Calculated properties

1. Hf2S3Te (P3m1): rVV10 (remark: without LO-TO splitting) highest-frequency Γ mode without LO–TO splitting 307 cm^-1
2. ordered Sr0.75Ca0.25S (Pm-3m): r2SCAN average volume per atom 27 A^3/atom
3. Ba2AgCu (R3m), (11-20) in-plane biaxial strain of -2%: HSE06 (remark: without LO-TO splitting) highest-frequency Γ mode without LO–TO splitting 132 cm^-1
4. Nb3Au (Pm-3n), (111) in-plane biaxial strain of -1.5%: PBEsol average volume per atom 17 A^3/atom; vs observed: unstrained Nb3Au (Pm-3n): volume = 17.56 Å³/atom (diffraction)
5. Ba2MgSe2Cl2 (I4/mmm): PBEsol formation energy from the elements -2.0 eV atom⁻¹
6. Li2Ag2TiS4 (C222): HSE06 (remark: doubtful) electron effective mass 0.79 m₀
7. Nb5Mn (Cmmm): HSE06 average volume per atom 17 A^3/atom
8. VRu3B (Pm-3m): PBEsol (remark: without LO-TO splitting) highest-frequency Γ mode without LO–TO splitting 736 cm^-1
9. CsAuCuTe2 (Cmme): HSE06 (remark: doubtful: it relaxed to a cell whose proportions differ from the given one's by over 8%) mean density of states in a window of roughly ±0.2 eV centred on EF 0.262 states/eV per atom, Voigt–Reuss–Hill shear modulus 6.99 GPa, Young's modulus E in the Hill approximation 17.05 GPa, VRH Poisson's ratio 0.221, polycrystalline longitudinal elastic wave velocity vl 1.755 km/s, isotropic aggregate VS 1.051 km/s
10. Ag2CuZn (P4mm): r2SCAN+rVV10 formation energy from the elements 0.0 eV atom⁻¹
11. HfCoNiSi3 (R3m), +0.5% biaxial strain in the (0001) plane: HSE06 theoretical band-gap energy 0.0 eV
12. CoPdAg2In (P3m1): PBEsol+SOC mean density of states in a window of roughly ±0.2 eV centred on EF 1.025 states/eV per atom, maximum local spin moment 1.846 μ_B, maximum on-site orbital magnetic moment (absolute value) 0.172 μ_B